Calculated properties

At the r²SCAN level, Mg2SiGeO6 (R3) shows a formation energy from the elements of -2.62 eV/atom.
At the HSE06@PBE level, ordered InSe0.5S0.5 (Pmn21) shows a theoretical band gap Eg of 1.86 eV.
In experiments on SiO2 (P42/mnm), the optical gap is 8.75 eV (single crystal, 290 K, optical absorption threshold). At the GGA-PBE level, rutile-type SiO2 shows a theoretical band gap Eg of 5.52 eV.
According to PW91, Ni2GeSi (Pmm2) has a volume of 12.6 Å³/atom.
At the PET-MAD-S 1.6 (machine-learned potential) level, ordered InSb0.25As0.75 (P-43m) shows a volume of 30.0 Å³/atom.
At the PBEsol0 level, Sr2GeMnO6 (P-3m1) (at 6 GPa) (remark: not the ground state) shows a net spin moment of 0.30 μB per atom.
According to HSE, KNiP3O9 (R3) has a highest spin magnetic moment among all atomic sites of 1.779 μB.
According to GGA-PBE, ordered Hf0.5Ti0.5O2 (Pc) has a volume of 11.0 Å³/atom.
At the MACE-MPA-0 (machine-learned potential) level, Pt3RuGe2Si2 (Pm) shows a lowest Γ-point phonon frequency excluding acoustic modes (imaginary reported as negative) of 58.83 cm-1.
According to HSE06@PBE, Sn2As2O7 (P21/c) (on the lattice of Sn2P2O7) has a theoretical band gap Eg of 3.00 eV.
At the r²SCAN level, TaSbO5 (I4mm) shows a volume of 18.4 Å³/atom.
At the PBE+D3(BJ) level, Pt3Se2Te4 (C2/m) (ordering with C2/m symmetry, 50% of pairs unlike) shows a volume of 23.0 Å³/atom.
At the LDA level, HfSi2N4 (Pm) (ε_[010] = -1%, uniaxial) shows a theoretical Eg^dir of 2.476 eV.
At the LDA level, Sn3TiMg2O10 (Cm) ((001) biaxial strain, ε = +1.5%) shows an average in-plane normal stress (+ tensile, − compressive) of 4.718 GPa.
According to GGA-PBEsol, ZrN (Fm-3m) (in the TiN lattice) has a density of states N(E) averaged over approximately EF ± 0.2 eV of 0.256 states/eV per atom and a Fermi-surface average of vF of 12.29 10⁵ m/s.
At the r²SCAN level, GeVCSn (Pmm2) shows a volume of 18.6 Å³/atom.
At the PBEsol+U level, LaTiTaO6 (P312) shows a theoretical band gap Eg of 3.70 eV.
According to GGA-PBE, Ti2PbBaO6 (Imm2) ((001) biaxial strain, ε = -1%) has a strain energy per atom of 2.478 meV per atom and an average in-plane normal stress (+ tensile, − compressive) of -3.019 GPa.
According to GGA-PBE, a two-dimensional structure of ordered GaTe0.5Se0.5 (ε = +4.5% along the shortest lattice translation, zero transverse strain) (remark: doubtful) has an ionisation energy of 5.72 eV.
At the LDA level, Nb2CN (R-3m) (+2.4% biaxial strain in the (0001) plane) shows a density of states N(E) averaged over approximately EF ± 0.2 eV of 0.443 states/eV per atom, a strain energy per atom of 18.75 meV per atom and an average in-plane normal stress (+ tensile, − compressive) of 12.03 GPa.
At the PET-OMAD-S (machine-learned potential) level, CaYAl8 (Cmmm) shows a volume of 20.1 Å³/atom.
At the rev-vdW-DF2 level, 1T-SnSe2 (P-3m1) (+3% biaxial strain in the (0001) plane) (remark: without LO-TO splitting) shows a highest-frequency Γ mode without LO–TO splitting of 211 cm-1.
According to GFN1-xTB (tight binding), ordered W0.5Mo0.5SSe (P-6m2) has a reciprocal of the direction-averaged inverse hole effective mass of 1.048 m_0, a modulus of rigidity (Hill average) of 29.95 GPa, an isotropic Young's modulus in the Voigt–Reuss–Hill (VRH) scheme of 75.83 GPa, a C11 of 166.7 GPa and a C12 of 31.82 GPa.
According to PET-OMat-S (machine-learned potential), CrMoB4 (P-6m2) has a modulus of rigidity (Hill average) of 222.3 GPa, an isotropic Young's modulus in the Voigt–Reuss–Hill (VRH) scheme of 532.8 GPa, a C11 of 583.9 GPa, a C12 of 134.4 GPa, a C13 of 148.1 GPa and a C33 of 624.6 GPa.
According to GW (G0W0@PBE), Ge3TiO8 (Cmmm) has a theoretical Eg^dir of 1.194 eV.
According to Stillinger-Weber (force field), ordered Cd0.4Hg0.2Zn0.4S (Cm) (ε_[010] = +1%, uniaxial) has a volume of 22.9 Å³/atom.
Experiment gives Si3N4 (P63/m) a volume of 10.40 Å³/atom (295 K, diffraction). According to GGA-PBEsol, β-Si3N4 has a volume of 10.6 Å³/atom.
At the WC level, RuBiO3 (R3c) shows a volume of 11.9 Å³/atom.
According to GGA-PBEsol, LuGa3O6 (Cm) has a CBM effective mass of 0.28 m_0.
At the rigid-ion Morse (force field) level, Mg2ZnO3 (C2/m) (-3% biaxial strain in the (001) plane, other dimensions held) shows a strain energy per atom of 24.56 meV per atom and an average in-plane normal stress (+ tensile, − compressive) of -15.25 GPa.
According to GGA-PBE, WMoN2 (Imm2) (+1.2% uniaxial strain along [010]) has a maximum distance from N to its first-shell neighbors of 2.254 Å and a mean lateral strain ε_lat of -0.353 %.
According to GGA-PBEsol, SnHf3O8 (P-43m) has a lowest Γ-point phonon frequency excluding acoustic modes (imaginary reported as negative) of 115.4 cm-1, a mean clamped-ion dielectric constant of 5.140, a static refractive index n(0) averaged over directions of 2.267 and a linear birefringence (e-ray index minus o-ray index) of 0.000.